Calculations on AgBrIRb [R3m] with DFT (PBE) yield a theoretical E_gap of 2.10 eV. With PBE+D4, we obtain for In3Na5O4 [I4/mmm] a theoretical E_gap of 0.00 eV. With HSEsol, we obtain for O2Si [P41212] (at 4 GPa) a theoretical E_gap of 7.66 eV. In the lab, O2Si (P3221) shows an optical gap of 8.5 eV (the onset of absorption, not the exciton's peak, at 80 K, by optical absorption, on a single crystal). With HSE06@PBE, we obtain for SnSi6Ge7 [C2] (+1% biaxial strain in the (100) plane, other dimensions held) a theoretical E_gap of 0.98 eV. With HSE06 hybrid DFT, we obtain for AlIn3N4 [Cm] (-1.5% biaxial strain in the (010) plane) a theoretical E_gap of 1.61 eV. With PBE+D3(BJ), we obtain for VCl2 [C2/m] (+1.5% biaxial strain in the (001) plane) a theoretical E_gap of 1.31 eV. Calculations on Al2InN3 [Cc] (+1.5% biaxial strain in the (010) plane) with PBE0@PBE yield a theoretical E_gap of 3.79 eV. With MS2, we obtain for C2MoZr [P4/mmm] (+1.5% biaxial strain in the (001) plane, other dimensions held) a theoretical E_gap of 0.00 eV. Calculations on CuPt-ordered InGaP2 [R3m] with HSE06@PBE yield a theoretical E_gap of 1.45 eV. When it is measured, the band gap is 1.85 eV (CuPt-ordered, 298 K, ordered alloy, smallest gap observed). With WC, we obtain for Mn3Ir [P63/mmc] (+4.5% uniaxial strain along [1-100]) a theoretical E_gap of 0.00 eV. As measured, unstrained Mn3Ir (L12 (AuCu3 type), Pm-3m) has a band gap of 0 eV (metallic, no gap). Calculations on a 2D sheet of SSn (on the lattice of PbS) with HSE06@PBE yield a theoretical E_gap of 1.82 eV. With r2SCAN meta-GGA, we obtain for K5NaSe3 [P-62m] (on the lattice of Rb5NaSe3) a theoretical E_gap of 1.49 eV. With DFT (PBE), we obtain for C5Hf2NbTi2 [R3m] (+1.5% biaxial strain in the (0001) plane) a theoretical E_gap of 0.00 eV. With HSE06@PBE, we obtain for spinel N4Si3 a theoretical E_gap of 4.74 eV. In the lab, it shows a band gap of 4.8 eV (cubic spinel, powder, soft X-ray absorption and emission spectroscopy). With DFT (PBEsol), we obtain for Al4CuRh [I422] (+3.6% uniaxial strain along [001]) a theoretical E_gap of 0.00 eV. Calculations on Ba4HfO6 [R-3c] with DFT (PBE) yield a theoretical E_gap of 3.15 eV. Calculations on skippenite (Bi2Se2Te) with HSE06@PBE yield a theoretical E_gap of 0.99 eV. In experiments on Bi2Se2Te (alloy, R-3m), the band gap is 0.25 eV (ARPES at 10-80 K). Calculations on a 2D sheet of Al2GaInSe3Te (-1% biaxial strain in its plane) with PBE0@PBE yield a theoretical E_gap of 3.12 eV. With r2SCAN meta-GGA, we obtain for GaPb3 [Fm-3m] a theoretical E_gap of 0.00 eV. With HSE06 hybrid DFT, we obtain for CdFe4NiO8 [R3m] (on the lattice of MgNiFe4O8) (remark: doubtful) a theoretical E_gap of 2.28 eV. Calculations on AgCl [F-43m] (+3% uniaxial strain along [110]) with GLLB-SC yield a theoretical E_gap of 3.09 eV. In the lab, unstrained AgCl (rock-salt, Fm-3m) shows a band gap of 3.2 eV (300 K, indirect). Calculations on WCrSi4 [Cmmm] (+0.8% biaxial strain in the (001) plane) with DFT-LDA yield a theoretical E_gap of 0.00 eV. Calculations on KMgScN2 [P-4m2] with AM05 yield a theoretical E_gap of 1.63 eV. With DFT (PBE), we obtain for rock-salt SeSn [Fm-3m] (-0.8% biaxial strain in the (001) plane) a theoretical E_gap of 0.00 eV. When unstrained SeSn (orthorhombic (GeS-type, Pnma)) is measured, the band gap is 0.99 eV (single crystal, 20 K, x-polarised optical absorption). Calculations on TaNb2Bi3 [Cm] with PBE0+D3(BJ) (remark: doubtful: the step to a band edge, which was taken from another method's bands, may not hold here) yield a theoretical E_gap of 0.45 eV. With SCAN, we obtain for H3KSr [Pm-3m] a theoretical E_gap of 2.23 eV. Calculations on Hf2PbZr3 [P-6m2] (on the lattice of Hf2Zr3Ga) with DFT (PBEsol) yield a theoretical E_gap of 0.00 eV. With DFT (PBEsol), we obtain for wurtzite GaP [P63mc] a theoretical E_gap of 1.27 eV. Experimentally, GaP (wurtzite, P63mc) has a band gap of 2.13 eV (nanostructure, 4 K). With HSE06@PBE, we obtain for SnGe2SiO8 [Cmmm] (-1.5% uniaxial strain along [100], other dimensions held) a theoretical E_gap of 3.85 eV. With HSE06@PBE, we obtain for Cl4Zr [P2/c] (-3.6% biaxial strain in the (001) plane, other dimensions held) a theoretical E_gap of 5.01 eV. With HSE06 hybrid DFT, we obtain for a sheet of SnSSe (+2% biaxial strain in its plane) a theoretical E_gap of 1.83 eV. Calculations on CrNaSe2 [C2/m] with HSE03 (remark: not the ground state) yield a theoretical E_gap of 1.16 eV.